We ran hybrid DFT (HSE06) on K2AgCoF6 (space group Fm-3m, cubic) and found that its theoretical minimum direct energy gap is 4.03 eV. We ran hybrid DFT (HSE06) on Cd2(OH)4·3H2O (space group C2, monoclinic) and found that its theoretical minimum direct energy gap is 4.35 eV. When La2PdPtBi2 (space group I-42d, tetragonal) is calculated with hybrid DFT (HSE06), the theoretical minimum direct energy gap is 0.37 eV, the ρ_calc is 10.06 g cm⁻³ and the formation energy ΔE_cp relative to the most competing phases is 0 meV per atom. When CsTlFe2Se4 (space group Cm, monoclinic) is calculated with hybrid DFT (HSE06), the theoretical minimum direct energy gap is 2.11 eV. We ran hybrid DFT (HSE06) on K2TlCl3 (space group Cmcm, orthorhombic) and found that its theoretical minimum direct energy gap is 3.45 eV. We ran DFT (r2SCAN) on NaBC5 (space group Pm, monoclinic) and found that its theoretical minimum direct energy gap is 0.65 eV. When RbClO3 (space group R3m) is calculated with hybrid DFT (HSE06), the theoretical minimum direct energy gap is 6.66 eV. We ran HSEsol on BaAgBr3 (space group Pnma, orthorhombic) and found that its theoretical minimum direct energy gap is 3.03 eV, its ρ_calc is 5.36 g cm⁻³ and its formation energy ΔE_cp relative to the most competing phases is 7 meV per atom. When CuW3Te2I3 (space group P-1, triclinic) (without spin polarization) is calculated with r2SCAN+rVV10, the theoretical minimum direct energy gap is 1.36 eV. When Tl2SeS (space group Fmmm, orthorhombic) is calculated with hybrid DFT (HSE06), the theoretical minimum direct energy gap is 1.27 eV. When Ra2TiPoO6 (space group P4mm) is calculated with r2SCANh, the theoretical minimum direct energy gap is 3.16 eV, the ρ_calc is 8.47 g cm⁻³ and the formation energy ΔE_cp relative to the most competing phases is 0 meV per atom. We ran hybrid DFT (HSE06) on HfNI (space group R-3m) and found that its theoretical minimum direct energy gap is 2.98 eV. When LaF3 (space group Pmmn, orthorhombic) is calculated with hybrid DFT (HSE06), the theoretical minimum direct energy gap is 8.81 eV. Measurements on LaF3 (P-3c1) find a band gap of 11.2 eV (at an unstated temperature). We ran hybrid DFT (HSE06) on IrPS (space group Pmn21) and found that its theoretical minimum direct energy gap is 2.91 eV. We ran r2SCAN+rVV10 on Lu2SnTe4 (space group C2/c, monoclinic) and found that its theoretical minimum direct energy gap is 1.44 eV. We ran hybrid DFT (HSE06) on elpasolite Cs2NaLuF6 and found that its theoretical minimum direct energy gap is 8.85 eV, its ρ_calc is 5.15 g cm⁻³ and its formation energy ΔE_cp relative to the most competing phases is -24 meV per atom.